compound	symmetry	system	functional	remark	result	experiment
Ta₃WS₇Se	Cm	-	r2SCAN+D3(BJ)	-	electronic DOS in a window of about ±0.4 eV centered on the Fermi energy 0.485 states/eV per atom	-
cadmium selenide	Fm-3m	point defect Au_Cd, 1 out of 16	MACE-MPA-0+D3(BJ) (machine-learned potential)	-	ΔE_sub 1.40 eV	-
GaAl3N4	P21	Ge substituting for Al (site 2 of 3), 1 in 12	r2SCAN+rVV10	-	computed widest band gap in the vicinity of the Fermi level 3.600 eV; computed highest occupied to lowest unoccupied eigenvalue gap 0.000 eV	Al0.75Ga0.25N (alloy, wurtzite, P63mc): band gap = 5.25 eV (film, 300 K, deep-UV photoluminescence)
WMoS₃Se	C2/m	ultrathin sheet, layer count 1	rVV10	-	electron band mass 0.45 m0	-
Rb₂Cu₂HfTe₄	C222	point defect Se_Te, 1 out of 16	SG4	doubtful: it includes the strain energy of another functional's geometry	ΔE_sub -0.56 eV	-
PdAu₂ (11-20) surface	R-3m	slab thickness = 4.3 Å	PBEsol+DMFT	-	largest lasting magnetic moment of any d shell in the paramagnetic regime 0.096 μ_B; max. d-shell μ_inst 0.647 μ_B; quasiparticle mass renormalisation 1.067	-
TiSn₂S₂Te₂Se₂	C2/m	-	HSE06+D3(BJ)	-	computed energy band gap 0.00 eV	-
Mg2Zn3S4Se	Imm2	neutral S vacancy (site 4 of 4), 30-atom cell, from the pure elements	r2SCAN+D4	doubtful: it includes the strain energy of another functional's geometry	E_f 4.40 eV	-
BaMgO₂	Pnma	-	MS0	doubtful: it includes the strain energy of another functional's geometry	heat of formation -2.75 eV atom⁻¹	-
CuAl₈ (100) surface	I4/mmm	slab thickness = 8.4 Å	r²SCAN	-	WF 3.84 eV	-
RuIrO₄ (010) surface	Cmmm	slab thickness = 6.3 Å	LDA	doubtful: it includes the strain energy of another functional's geometry	specific surface energy 1.79 J m⁻²	-
Y₂RuNiGa₄	Amm2	point defect Ru_Ni⁰, 32-site supercell	HSE12s	-	electronic DOS in a window of about ±0.4 eV centered on the Fermi energy 0.527 states/eV per atom	-
Mg₄ZrAg₅ (101) surface	P4/mmm	slab thickness = 12.4 Å	r²SCAN	-	mean nearest-neighbour (NN) spacing 2.827 Å; film thickness (nucleus to nucleus) 12.24 Å; smallest interatomic separation 2.777 Å	-
VCo4Ga3	-	(100) film, about 8 Å thick ({110} on the underlying cubic axes), with Ir for the outermost Co	LDA	-	electronic DOS in a window of about ±0.2 eV centered on the Fermi energy 0.534 states/eV per atom	-
BaZnGa (11-20) surface	P6₃/mmc	slab thickness = 8.7 Å	rev-vdW-DF2	-	electronic DOS in a window of about ±0.2 eV centered on the Fermi energy 1.070 states/eV per atom	-
ScO	R-3m	(11-20) surface, 6.6 Å film	N12	doubtful: it includes the strain energy of another functional's geometry	specific surface energy 1.04 J m⁻²	-